compound; space group; case; lab value; method; remark; result
CPb3; Pm; [100] axis strained uniaxially by -1.2%; -; GGA-PBE; -; density of states within about 0.4 eV of the Fermi energy 0.373 states/eV per atom
brunogeierite (iron(II) orthogermanate); -; -; ordered moment = 4.05 μB (for Fe, 1.8 K, neutron powder diffraction); r²SCAN; -; "density of states within about 0.4 eV of the Fermi energy 0.370 states/eV per atom; spin polarisation of the electronic states near the Fermi level -98.84 %; largest local magnetic moment (spin contribution) 3.636 μ_B"
orthorhombic molybdenum hemicarbide; -; (001) biaxial strain, ε∥ = +3%, ε⊥ = 0; -; r²SCAN; -; density of states within about 0.4 eV of the Fermi energy 0.590 states/eV per atom
Sn4Hg2Se3Te3; P2/m; at 4 GPa; -; GGA-PBEsol; -; density of states within about 0.4 eV of the Fermi energy 0.355 states/eV per atom
Mo3ReS8; Pmm2; (010) biaxial strain, ε∥ = -3%, ε⊥ = 0; -; rev-vdW-DF2; -; "density of states within about 0.4 eV of the Fermi energy 0.226 states/eV per atom; E(ε) − E(0) 25.62 meV per atom; half-trace of the in-plane stress tensor (compression negative) -8.041 GPa"
Hf4Zr2CP5; Cm; -; -; r²SCAN; -; density of states within about 0.4 eV of the Fermi energy 0.361 states/eV per atom
Ag5CuSn2; P2_1/m; [001] axis strained uniaxially by +1.2%; -; GGA-PBEsol; -; "density of states within about 0.4 eV of the Fermi energy 0.255 states/eV per atom; E(ε) − E(0) 0.541 meV per atom; applied uniaxial stress (σ > 0 for tension) 0.863 GPa"
ZrTaAlC; P3m1; -; -; optB88-vdW; -; density of states within about 0.4 eV of the Fermi energy 0.364 states/eV per atom
Al2NAs; Pm; -; -; r²SCAN; -; density of states within about 0.4 eV of the Fermi energy 0.060 states/eV per atom
Pt8GeSi7; Cm; (010)-plane biaxial strain: +1%; -; GGA-PBEsol; -; "density of states within about 0.4 eV of the Fermi energy 0.256 states/eV per atom; E(ε) − E(0) 2.255 meV per atom; half-trace of the in-plane stress tensor (compression negative) 2.140 GPa"
AlB5N4As2; P3m1; at the lattice parameters of AlB5N4P2; -; vdW-DF-cx; -; density of states within about 0.4 eV of the Fermi energy 0.273 states/eV per atom
TiTaO4; Pnc2; on the lattice of ScTaO4; -; GGA-PBEsol; -; "density of states within about 0.4 eV of the Fermi energy 0.502 states/eV per atom; spin polarisation of the electronic states near the Fermi level 67.58 %; largest local magnetic moment (spin contribution) 0.537 μ_B"
Ti2Pt3Se10; P-3m1; -; -; LDA (VWN); doubtful; density of states within about 0.4 eV of the Fermi energy 0.320 states/eV per atom
AuAg9InSn; Pm; -; -; GGA-PBEsol; -; density of states within about 0.4 eV of the Fermi energy 0.298 states/eV per atom
HfZr3Cu2; P2/m; applied [001]–[010] shear of +1.5%; -; GGA-PBEsol; -; density of states within about 0.4 eV of the Fermi energy 0.692 states/eV per atom
HfZr2NbSe8; Pmm2; -; -; GGA-PBEsol; doubtful; density of states within about 0.4 eV of the Fermi energy 0.386 states/eV per atom
NbZr3O8; I4/mmm; at 6 GPa; -; GGA-PBEsol; -; density of states within about 0.4 eV of the Fermi energy 0.329 states/eV per atom
Ti3Nb3Al2C4; P3m1; [11-20] axis strained uniaxially by -1%; -; GGA-PBEsol; -; "density of states within about 0.4 eV of the Fermi energy 0.320 states/eV per atom; E(ε) − E(0) 1.320 meV per atom; applied uniaxial stress (σ > 0 for tension) -3.180 GPa"
HfTi5N6; P-1; (100)-plane biaxial strain: -1.2%; -; GGA-PBE; doubtful: it relaxed to a cell whose proportions differ from the given one's by over 8%; "density of states within about 0.4 eV of the Fermi energy 0.402 states/eV per atom; E(ε) − E(0) 5.771 meV per atom; half-trace of the in-plane stress tensor (compression negative) -8.134 GPa"
Cu4SnSiO8; P2/m; (001)-plane biaxial strain: +3%; -; LDA; doubtful: the average over energy may be far from the value at the Fermi level itself, and can even change the other way; density of states within about 0.4 eV of the Fermi energy 0.579 states/eV per atom
FeGa4; Im-3m; -; -; GGA-PBEsol; doubtful; "density of states within about 0.4 eV of the Fermi energy 0.744 states/eV per atom; Γ-point frequency of the computational cell's topmost phonon branch 341.3 1/cm"
bcc elemental lithium; -; I-43d starting geometry; -; PBE+D3(BJ); -; density of states within about 0.4 eV of the Fermi energy 0.477 states/eV per atom
TiV3O8; P2/m; +1% biaxial strain in the (001) plane, other dimensions held; -; rSCAN; -; "density of states within about 0.4 eV of the Fermi energy 0.416 states/eV per atom; spin polarisation of the electronic states near the Fermi level 99.71 %; largest local magnetic moment (spin contribution) 1.317 μ_B"
ReSnS2Te2; Imm2; (100)-plane biaxial strain: -0.5%; -; GGA-PBEsol; -; "density of states within about 0.4 eV of the Fermi energy 0.408 states/eV per atom; E(ε) − E(0) 0.225 meV per atom; half-trace of the in-plane stress tensor (compression negative) -0.264 GPa"